formula  space group  case  theory  result  experiment
Ge5SSe3Te  #160  at a pressure of 6 GPa  DFT-PBEsol  lowest q = 0 optical phonon frequency ν_opt (minus sign if imaginary) 24.16 1/cm  -
ω-Nb  #191  +3% uniaxial deformation along [1-100], cell otherwise fixed  hybrid DFT (HSE06)  lowest q = 0 optical phonon frequency ν_opt (minus sign if imaginary) -155.6 1/cm  -
K2MgGeSe4  I-42m  +2.4% biaxial strain in the (110) plane  DFT (r2SCAN)  lowest q = 0 optical phonon frequency ν_opt (minus sign if imaginary) 75.70 1/cm; relative permittivity εr (electronic contribution, averaged over directions) 4.603; static refractive index n(0) averaged over directions 2.145  -
Mn5Al3  Im-3m  -  MACE-MPA-0 (machine-learned potential)  lowest q = 0 optical phonon frequency ν_opt (minus sign if imaginary) 86.93 1/cm  -
Ac2Lu2Te5S  #8  biaxially strained by -2.4% in the (010) plane, cell otherwise fixed  PET-MAD-S 1.6 (machine-learned potential)  lowest q = 0 optical phonon frequency ν_opt (minus sign if imaginary) 41.15 1/cm  -
h-BN  #194  uniaxial [11-20] strain of +0.5%  r2SCAN+rVV10  lowest q = 0 optical phonon frequency ν_opt (minus sign if imaginary) 54.02 1/cm; direction-averaged lattice contribution to the thermal conductivity at 300 K 266.8 W m⁻¹ K⁻¹; κ_lat ⊥ c at 300 K 396.2 W m⁻¹ K⁻¹; lattice thermal conductivity κL along c at 300 K 7.868 W m⁻¹ K⁻¹; lattice thermal conductivity (κxx + κyy + κzz)/3 at 300 K with one isotope per element 328.5 W m⁻¹ K⁻¹  unstrained BN (P63/mmc): thermal conductivity = 3.3 W/(m K) (along c, 295 K, thermoreflectance); unstrained BN (hexagonal, P63/mmc): thermal conductivity = 0.2 W/(cm K) (ceramic, 293 K, hot-pressed), thermal conductivity = 400 W/(m K) (in the basal plane, 298 K, bulk, approximate)
VCu3  Pm-3m  -  hybrid DFT (HSE06)  lowest q = 0 optical phonon frequency ν_opt (minus sign if imaginary) 150.6 1/cm  -
Ga4NP2Sb  #156  +2% uniaxial deformation along [1-100], cell otherwise fixed  MACE-MPA-0 (machine-learned potential)  lowest q = 0 optical phonon frequency ν_opt (minus sign if imaginary) 42.49 1/cm  -
Ga4AsSb3  #121  -  DFT (r2SCAN)  lowest q = 0 optical phonon frequency ν_opt (minus sign if imaginary) 63.21 1/cm  -
Cd3Mg3S5Te  #156  -  DFT (r2SCAN)  lowest q = 0 optical phonon frequency ν_opt (minus sign if imaginary) 21.30 1/cm  -
SrCaNI  P63mc  -  DFT-PBEsol  lowest q = 0 optical phonon frequency ν_opt (minus sign if imaginary) 49.12 1/cm; relative permittivity εr (electronic contribution, averaged over directions) 5.808; static refractive index n(0) averaged over directions 2.410; signed birefringence (nε − nω) 0.006  -
LaCO3F  #189  -  DFT (r2SCAN)  lowest q = 0 optical phonon frequency ν_opt (minus sign if imaginary) 53.82 1/cm; relative permittivity εr (electronic contribution, averaged over directions) 3.105; static refractive index n(0) averaged over directions 1.762; signed birefringence (nε − nω) 0.123  -